Compound, Space group, Case, Functional, Remark, Volume [Å³ per atom], expt.
As1 Ba4 Ni1 O8, Cmmm, -, DFT-PBEsol, -, 14.5, -
C10H8, P21/c, -, HSE06+D3, -, 9.5, "volume 10.22 Å³/atom (173 K, diffraction)"
Hf1 Mo1 Nb1, P3m1, -, DFT-r2SCAN, -, 18.2, -
C20H20F6O4PS12, P-1, at 1.5 GPa, HSE06+D3(BJ), -, 10.7, "C20H20F6O4PS12 (P-1) at ambient pressure: volume 12.20 Å³/atom (293 K, diffraction)"
Co3 Fe2 Ni3, Pm, -, MEAM (force field), -, 11.3, -
Ba1 Cu1 La2, R-3m, -, DFT-r2SCAN, -, 38.6, -
Cs1 F6 Mn1 V1, P312, -, SevenNet-0 (machine-learned potential), -, 19.9, -
As1 Ir2 La1 Si1, I4mm, -, LAK, -, 18.4, -
Pb1 S1, P63mc, +2% biaxial strain in the (0001) plane, rev-vdW-DF2, -, 29.8, "unstrained Pb1 S1 (Fm-3m): volume 25.98 Å³/atom (200 K, diffraction)"
Au2 Pt3 Ti1, Cmmm, -, HISS+SOC, -, 15.6, -
Co3 Fe1 Pd3, Imm2, at 12 GPa, DFT-r2SCAN, doubtful: the cell's symmetry or starting geometry may have kept it from a lower structure, 12.3, -
Al2 C2 Mn1 V3, P3m1, -, PET-OMat-S (machine-learned potential), -, 11.8, -
CdS, R3m, -1.5% uniaxial strain along [1-100], Stillinger-Weber (force field), -, 24.6, unstrained CdS (F-43m): volume 24.81 Å³/atom (diffraction)
Cr2 Pt1 Rh1, Cmmm, -, DFT-r2SCAN, not the ground state; doubtful, 12.9, -
α-TiPt, -, +1% biaxial strain in the (100) plane, MEAM (force field), -, 16.0, unstrained TiPt (Pm-3m): volume 16.26 Å³/atom (diffraction)
In1 K1 Se2, I-42d, -, M06-SX, -, 31.8, In1 K1 Se2 (C2/c): volume 31.17 Å³/atom (diffraction)
Mo1 Si3 Ti4, Cmmm, at 4 GPa, DFT-r2SCAN, -, 14.4, -
Hg1 Pb2 S4 Sn1, C2/m, -, PET-OMat-S (machine-learned potential), -, 25.4, -
Al1 Au1, P21/m, -, PET-MAD-S 1.6 (machine-learned potential), doubtful: it relaxed to a cell whose proportions differ from the given one's by over 8%, 17.4, -
K2NiF4-type Sr2TiO4, -, +4.5% uniaxial strain along [110], rigid-ion Morse (force field), -, 14.2, unstrained Sr2TiO4 (I4/mmm): volume 13.58 Å³/atom (diffraction)
Mn6Ge2P, P-62m, spins ferromagnetic, DFT-r2SCAN, doubtful: it relaxed to a cell whose proportions differ from the given one's by over 8%, 13.3, -
Ta3NiO8, Cm, -, DFT-PBEsol, -, 12.9, -
Al3 Cu2 Ni2, I4mm, +2.4% biaxial strain in the (001) plane, DFT-PBEsol, -, 12.2, -
CH3Cl, Cmc21, at 4.5 GPa, PET-OMAD-S+D3(BJ) (machine-learned potential), -, 8.6, -